Simulation summary

| Compound | Space group | Case | Theory | Remark | Result | expt. |
|---|---|---|---|---|---|---|
| Ag₄CuNiSb₂ | No. 25 | - | PBE | - | ΔEf 0.1 eV atom⁻¹ | - |
| SiO₂ | No. 64 | +1.5% uniaxial strain along [010] | PBE+D3(BJ) | - | calculated min. direct gap 6.243 eV | unstrained SiO2 (P42/mnm): optical gap = 8.75 eV (single crystal, 290 K, optical absorption threshold) |
| Ba₃Ru₂O₇ | No. 139 | - | optB88-vdW | - | density of states N(E) averaged over approximately EF ± 0.4 eV 0.462 states/eV per atom; spin polarization near the Fermi level -22.04 %; maximum local spin moment 1.335 μB | - |
| anatase TiO₂ | - | - | PBEsol | - | harmonic average of the effective mass of holes over crystal directions 1.408 m_e | hole mass = 0.8 m_e (anatase, 298 K) |
| PbCdSe₂ | No. 156 | - | PET-OMat-S (machine-learned potential) | without LO-TO splitting | top zone-centre optical mode 164 1/cm | - |
| TaMo₃S₈ | No. 187 | +1.5% uniaxial strain along [0001] | LDA | - | calculated electronic band gap 0.0 eV | - |
| Tl₂BiSbTe₄ | No. 12 | - | PBEsol | - | K0 36 GPa | - |
| HfSiO₄ | No. 150 | - | r2SCAN | - | calculated min. direct gap 5.109 eV | - |
| AuO₂ | No. 227 | - | PBEsol | doubtful | density of states N(E) averaged over approximately EF ± 0.4 eV 0.901 states/eV per atom | - |
| SiC | No. 194 | at 4 GPa | r²SCAN+rVV10 | - | min. optical phonon freq. at Γ (imag. as negative) 31.80 1/cm | - |
| AuIn | Cmmm | at 3 GPa | PBEsol | - | density of states N(E) averaged over approximately EF ± 0.2 eV 0.255 states/eV per atom; mean carrier speed at the Fermi energy 13.56 10⁵ m/s | - |
| TiAl | No. 166 | - | r2SCAN | - | atomic volume 17 Å3/atom | - |
| Sn₂GeSiO₈ | No. 3 | - | r²SCAN+rVV10 | - | atomic volume 10 Å3/atom | - |
| AlGaMgO₄ | No. 160 | at 3 GPa | PBEsol | - | harmonic average of the effective mass of holes over crystal directions 1.044 m_e | - |
| AgCuSe | No. 63 | +3.6% shear strain between [001] and [100] | PBEsol | - | min. optical phonon freq. at Γ (imag. as negative) 22.70 1/cm | - |
| B2 InLa | - | - | PBEsol | without LO-TO splitting | top zone-centre optical mode 104 1/cm | - |
| HfRuN₂ | No. 187 | - | r2SCAN | - | density of states N(E) averaged over approximately EF ± 0.2 eV 0.588 states/eV per atom | - |
| HfZrSnS₆ | No. 156 | - | PBE+D3(BJ) | - | average electron effective mass 0.55 m_e | - |
| calcio-olivine (Ca₂SiO₄) | - | -4.5% biaxial strain in the (001) plane | r2SCAN | - | unit-cell parameter a 10.73 Å; b-axis lattice constant 6.460 Å; c lattice constant 5.261 Å; ρ_calc 3.138 g/cm³; mean distance to the closest neighbouring atom 1.812 Å; smallest first-neighbour distance of silicon 1.626 Å | Ca2SiO4 (gamma orthorhombic, Pnma): a = 11.214, b = 6.758, c = 5.076 Å (powder, Pnma setting, X-ray diffraction, on the paper's own axes); unstrained Ca2SiO4 (γ (shannonite), Pnma): density = 2.97 g/cm³ |
| wurtzite CdTe | - | started as wurtzite | WC | - | ΔEf -0.4 eV atom⁻¹ | CdTe (F-43m): formation enthalpy = -92.5 kJ/mol (single crystal, 298 K) |
| MgZnSe2 | P3m1 | +2.25% uniaxial strain along [0001], other dimensions held | PBEsol | - | εs 9 | - |
| enargite-type Cu₃PSe₄ | - | -0.5% biaxial strain in the (100) plane | HSEsol | - | calculated min. direct gap 1.090 eV | unstrained Cu3PSe4 (Pmn21): band gap = 1.35 eV (optical band gap) |
| SiSn | Fm-3m | - | revTPSS | doubtful | mean carrier speed at the Fermi energy 12.90 10⁵ m/s | - |
| Ta₄NbW₃C₄ | No. 6 | - | MACE-MPA-0 (machine-learned potential) | - | Hill-averaged shear modulus GH 114.3 GPa; Young's modulus (Voigt–Reuss–Hill average) 303.4 GPa; VRH Poisson's ratio 0.327; polycrystalline P-wave velocity 5.496 km/s; vt (polycrystal) 2.784 km/s; Debye temperature from elastic wave velocities 392.2 K | - |
| Co₄N | No. 221 | on the lattice of Mn4N | HSEsol | - | maximum local spin moment 1.966 μB | Co4N (Pm-3m): ordered moment = 1.43 μB (film, for Co, 300 K, XMCD) |
| HfZr3O8 | P-42m | - | SCAN | - | calculated electronic band gap 4.7 eV | - |
| hexagonal delafossite CuScO₂ | - | - | PBEsol | - | min. optical phonon freq. at Γ (imag. as negative) 51.83 1/cm; average electronic part of the relative permittivity 6.048; zero-frequency electronic refractive index (directional average) 2.459; double refraction (ne − no) -0.163 | - |
| ReMoO₆ | No. 191 | +3% biaxial strain in the (10-10) plane | PBEsol | - | atomic volume 16 Å3/atom | - |
| InAg₇O₄ | No. 10 | - | PBEsol | - | ΔEf -0.1 eV atom⁻¹ | - |
| CdZn₃S₂Te₂ | No. 115 | -0.8% biaxial strain in the (001) plane | CHGNet 0.3.0 (machine-learned potential) | doubtful: it relaxed to a cell whose proportions differ from the given one's by over 8% | atomic volume 26 Å3/atom | - |
| AlP | R-3m | on the lattice of GaP | PBE | - | mean distance to the closest neighbouring atom 2.305 Å; average distance from the Al site to its 4 nearest neighbors 2.431 Å | - |
| Mg₂Sn | No. 225 | on the lattice of Mg2Ge | PBEsol | doubtful | density of states N(E) averaged over approximately EF ± 0.2 eV 0.065 states/eV per atom | - |